DFT results

PBEsol run on GeCS4 (I-4) (remark: without LO-TO splitting) finished: highest-frequency Γ mode without LO–TO splitting = 695 1/cm
revPBE+D3(BJ) run on Mg4As2S (P-6m2, hexagonal) (remark: without LO-TO splitting) finished: highest-frequency Γ mode without LO–TO splitting = 458 1/cm
SevenNet-l3i5 (machine-learned potential) run on Co3Pd2Ge2Si3 (Cmmm) (remark: without LO-TO splitting) finished: highest-frequency Γ mode without LO–TO splitting = 464 1/cm
PET-MAD-S 1.6 (machine-learned potential) run on ordered LaAg2In0.5Ga0.5 (R-3m, rhombohedral) (remark: without LO-TO splitting) finished: highest-frequency Γ mode without LO–TO splitting = 138 1/cm
PBE run on HfPdSi (Pnma, orthorhombic), at 15 GPa (remark: without LO-TO splitting) finished: highest-frequency Γ mode without LO–TO splitting = 395 1/cm
PBE+D3(BJ) run on SnSeTe (P63mc), on the lattice of MoSeTe (remark: without LO-TO splitting) finished: highest-frequency Γ mode without LO–TO splitting = 179 1/cm
MACE-MPA-0 (machine-learned potential) run on Ni2InAs (Pmn21) (remark: without LO-TO splitting) finished: highest-frequency Γ mode without LO–TO splitting = 245 1/cm
PBEsol run on ordered CdS0.75Se0.25 (P3m1, trigonal) (remark: without LO-TO splitting) finished: highest-frequency Γ mode without LO–TO splitting = 291 1/cm
LDA run on GaTe, isolated sheet, +1.6% equibiaxial in-plane strain (remark: without LO-TO splitting) finished: highest-frequency Γ mode without LO–TO splitting = 288 1/cm
PBE run on NaCl-type LiH, [110] axis strained uniaxially by -1.5% (remark: without LO-TO splitting) finished: highest-frequency Γ mode without LO–TO splitting = 621 1/cm; vs observed: unstrained LiH (Fm-3m): highest zone-centre phonon = 592 cm⁻¹ (zone-centre TO phonon)
PBE+D3(BJ) run on ZrPtS4 (P2/m, monoclinic) (remark: without LO-TO splitting) finished: highest-frequency Γ mode without LO–TO splitting = 342 1/cm
PBE run on scheelite-type KTcO4, at 6 GPa (remark: without LO-TO splitting) finished: highest-frequency Γ mode without LO–TO splitting = 937 1/cm